Computed values

Within PET-MAD-S 1.6 (machine-learned potential), zinc-blende AlAs (F-43m) (under uniaxial strain of +1.5% in the [001] direction) is found to have an elastic strain energy of 1.218 meV atom⁻¹ and a uniaxial normal stress (compression negative) of 1.125 GPa.
Pt3Fe5 (Im-3m) was studied in DFT (PBE), where its E_f equals 0.0 eV atom⁻¹.
Within HSE06@PBE, a 2D form of MoWSe3Te (+1.5% in-plane uniaxial strain perpendicular to the shortest lattice vector) is found to have a calculated lowest direct bandgap of 1.762 eV.
VWSeTe3 (P3m1) ((0001) biaxial strain, ε = -1.2%) was studied in rev-vdW-DF2, where its lattice strain Δd/d_0 of the (0001) planes equals 0.671 %.
La2Ag2Si3O10 (I4/mmm) was studied in DFT (PBEsol), where its E_f equals -2.4 eV atom⁻¹.
Co6NbTi (P4/mmm) was studied in DFT-LDA (remark: doubtful), where its E_f equals -0.3 eV atom⁻¹.
Within DFT (PBEsol), Zr2SiGe (Pmn21) (-2% biaxial strain in the (001) plane) is found to have a cell volume per atom of 17 A^3/atom.
Within PBE+D3(BJ), MoSSe (P-3m1) is found to have an E_f of -0.8 eV atom⁻¹.
Within DFT (PBEsol), CrMgO4 (Cmcm) (under uniaxial strain of -1% in the [001] direction) is found to have a cell volume per atom of 12 A^3/atom. Experiment gives unstrained CrMgO4 (Cmcm) a volume of 11.78 Å³/atom (diffraction).
Within DFT (PBEsol), WN (P6_3mc) (input structure in space group P63mc) is found to have an E_f of -0.4 eV atom⁻¹. As measured, WN (δ, WC-type, P-6m2) has a formation enthalpy of -24.5 kJ/mol, or -0.127 eV/atom (298 K).
SnSi3O8 (C2) was studied in optB88-vdW, where its harmonic average of the effective mass of holes over crystal directions equals 2.636 m0.
Within HSE06@PBE, AlGaIn2O6 (Cm) is found to have a calculated band-gap energy of 3.4 eV.
SnAlCu3Ag3 (Pm) was studied in MACE-MPA-0 (machine-learned potential), where its E_f equals 0.0 eV atom⁻¹.
TaScN2 (P6_3/mmc) was studied in DFT (PBE), where its cell volume per atom equals 11 A^3/atom.
Within WC, AlAgCoTi (P4mm) ((001) biaxial strain, ε = -3.6%) is found to have a calculated band-gap energy of 0.0 eV.
Within DFT-LDA, a 2D form of NbInS3 (in-plane ε_xx = ε_yy = +1.5%) is found to have an average nearest-neighbor distance of 2.387 Å, a thickness excluding van der Waals radii of 6.130 Å, a minimum first-shell coordination distance d_min of In of 2.497 Å and a maximum first-shell bond length around indium of 2.746 Å.
Within r2SCAN meta-GGA, alpha-K2CO3 (P6_3/mmc) (under uniaxial strain of +3% in the [0001] direction) is found to have a cell volume per atom of 17 A^3/atom. Measurements on unstrained K2CO3 (P21/c) find a volume of 15.66 Å³/atom (diffraction).
Si2N2O (Cmc2_1) was studied in DFT (PBEsol), where its maximum first-shell bond length around oxygen equals 1.633 Å.
spinel CaY2S4 was studied in LAK (remark: doubtful), where its harmonic average of the effective mass of holes over crystal directions equals 1.000 m0.
Within DFT (PBEsol), Cu2AgCo (P4/mmm) (P = 5 GPa) is found to have a density of states within about 0.2 eV of the Fermi energy of 0.815 states/eV per atom, a spin polarization ratio near the Fermi energy of -67.46 % and a maximum spin magnetic moment on a single atom of 1.594 Bohr magnetons.
YGaIn2N4 (Pm) (P = 3 GPa) was studied in r2SCAN meta-GGA, where its harmonic average of the effective mass of holes over crystal directions equals 1.833 m0.
Within DFT (PBEsol), MnZn4S5 (P3m1) is found to have an electron effective mass of 2.74 m0.
A 2D form of MoWS2Se2 (in-plane ε_xx = ε_yy = +0.75%) was studied in DFT (PBE), where its electron affinity (EA) equals 4.1 eV.
H2ZnSiO4 (Pm) was studied in DFT (PBEsol), where its E_f equals -1.8 eV atom⁻¹.